{"compound": "ZnBeHf", "space_group": "P6_3/mmc, No. 194", "method": "r²SCAN", "cell volume per atom [Å³/atom]": 15}
{"compound": "Pd2BrCl3", "space_group": "P1", "method": "r2SCAN+rVV10", "cell volume per atom [Å³/atom]": 23}
{"compound": "PbHg3Sr", "space_group": "I4mm, No. 107", "method": "r²SCAN", "cell volume per atom [Å³/atom]": 29}
{"compound": "AuThN", "space_group": "I4/mmm", "method": "r²SCAN", "cell volume per atom [Å³/atom]": 21}
{"compound": "BaB2O2(OH)2", "space_group": "C2/m", "method": "r²SCAN", "cell volume per atom [Å³/atom]": 12}
{"compound": "MoAgO3", "space_group": "Pm-3m, No. 221", "method": "GGA-PBEsol", "cell volume per atom [Å³/atom]": 12}
{"compound": "Cs2Si2Te5", "space_group": "C2/c", "method": "r2SCAN+rVV10", "cell volume per atom [Å³/atom]": 41}
{"compound": "tetragonal SmOF", "space_group": "P4/nmm", "method": "r²SCAN", "cell volume per atom [Å³/atom]": 14}
{"compound": "β-PbO", "space_group": "Pbcm", "method": "r²SCAN", "cell volume per atom [Å³/atom]": 21, "observed": "volume = 19.30 Å³/atom (diffraction)"}
{"compound": "MgRb2H4", "space_group": "Pnma, No. 62", "method": "r2SCAN+rVV10", "cell volume per atom [Å³/atom]": 20}
{"compound": "TlNaSe", "space_group": "Pnma, No. 62", "method": "HSE06+D3", "cell volume per atom [Å³/atom]": 26}
{"compound": "CaCrB4", "space_group": "Cmmm", "method": "r²SCAN", "cell volume per atom [Å³/atom]": 10}
{"compound": "CoK2H5", "space_group": "P4/mmm, No. 123", "method": "GGA-PBE", "cell volume per atom [Å³/atom]": 14}
{"compound": "ZrHg2F8", "space_group": "I-42m, No. 121", "method": "r²SCAN", "cell volume per atom [Å³/atom]": 14}
{"compound": "InI", "space_group": "Pm-3m, No. 221", "method": "r2SCAN+rVV10", "cell volume per atom [Å³/atom]": 36, "observed": "InI (Cmcm): volume = 37.20 Å³/atom (diffraction)"}
{"compound": "HfH", "space_group": "P4_2/mmc, No. 131", "method": "r²SCAN", "cell volume per atom [Å³/atom]": 12}
{"compound": "ZnSr3Sb2O9", "space_group": "P-3m1, No. 164", "method": "r²SCAN", "cell volume per atom [Å³/atom]": 13}
{"compound": "Os2PtBe", "space_group": "P4mm", "method": "r²SCAN", "cell volume per atom [Å³/atom]": 13}
{"compound": "Ir2La2Si2I", "space_group": "I4/mmm, No. 139", "method": "r2SCAN+rVV10", "cell volume per atom [Å³/atom]": 24}
{"compound": "AuKI2", "space_group": "C2/m, No. 12", "method": "r2SCAN+rVV10", "cell volume per atom [Å³/atom]": 40}
{"compound": "Be5Ni6Si4", "space_group": "P-3m1, No. 164", "method": "GGA-PBEsol", "cell volume per atom [Å³/atom]": 11}
{"compound": "In6Y7Lu3", "space_group": "P-62m, No. 189", "method": "r²SCAN", "cell volume per atom [Å³/atom]": 29}
{"compound": "SbOBr", "space_group": "Pnma, No. 62", "method": "r2SCAN+D4", "cell volume per atom [Å³/atom]": 26}
{"compound": "ZrTiNb8", "space_group": "P4/mmm", "method": "r²SCAN", "cell volume per atom [Å³/atom]": 18}
{"compound": "SnAg2BaAs", "space_group": "I4mm, No. 107", "method": "r2SCAN+rVV10", "cell volume per atom [Å³/atom]": 25}
{"compound": "AuTlO2", "space_group": "Cmcm, No. 63", "method": "vdW-DF-cx", "cell volume per atom [Å³/atom]": 22}
{"compound": "SnBeN2", "space_group": "Pna2_1, No. 33", "method": "r²SCAN", "cell volume per atom [Å³/atom]": 11}
{"compound": "YbHF", "space_group": "P-62m", "method": "r²SCAN", "cell volume per atom [Å³/atom]": 13}
{"compound": "TlNa2BS3", "space_group": "Cm, No. 8", "method": "r2SCAN+rVV10", "cell volume per atom [Å³/atom]": 22}
{"compound": "CsGe2F7", "space_group": "P2, No. 3", "method": "r2SCAN+rVV10", "cell volume per atom [Å³/atom]": 18}
{"compound": "NbS2ICl", "space_group": "P-1, No. 2", "method": "rev-vdW-DF2", "cell volume per atom [Å³/atom]": 25}
{"compound": "GaFeCu2Te4", "space_group": "I-4, No. 82", "method": "r2SCAN+rVV10", "cell volume per atom [Å³/atom]": 26}